| formula | space group | case | theory | volume [Å³/atom] | measured |
|---|---|---|---|---|---|
| Ca2PdGa3Al4 | P-4m2, #115 | - | vdW-DF3-opt1 | 19 | - |
| SrCa5Pt3Li3 | Cm, #8 | - | r2SCAN | 28 | - |
| Na8Mo2N4SO3 | P1 | - | r2SCAN | 16 | - |
| NbTa3C2 | C2/m, #12 | +3% biaxial strain in the (001) plane | r2SCAN | 14 | - |
| Ca4SnTe5 | I4/mmm, #139 | - | PBEsol | 31 | - |
| CaMg | Pnma, #62 | - | HSE06 | 32 | - |
| Sn2LaTaO6 | R-3, #148 | - | SevenNet-l3i5 (machine-learned potential) | 16 | - |
| Mo3Se2S2Te2 | Cm | at 3 GPa | r2SCAN+rVV10 | 20 | - |
| Ge3SiC2 | Imm2, #44 | at 5 GPa | r2SCAN | 15 | - |
| C14H14N4O4 | P-1, #2 | - | r2SCAN+D3(BJ) | 9 | volume 9.93 Å³/atom (298 K, diffraction) |
| Ni2Te | P63/mmc, #194 | - | HSE06 | 15 | - |
| C14H4Br10 | P-1, #2 | - | HSE06+D3 | 19 | volume 17.65 Å³/atom (273 K, diffraction) |
| W2RuCo5 | Amm2, #38 | +1.5% uniaxial strain along [010] | PET-OMat-S (machine-learned potential) | 12 | - |
| HfTa3 | Fm-3m, #225 | - | PBEsol | 18 | - |
| In2O3 (indium oxide) | C2/m, #12 | at 10 GPa | r2SCAN | 12 | In2O3 (R-3c) at ambient pressure: volume 12.61 Å³/atom (diffraction) |
| ZnSe | R3m | +1.5% biaxial strain in the (0001) plane | Stillinger-Weber (force field) | 23 | unstrained ZnSe (F-43m): volume 22.55 Å³/atom (diffraction) |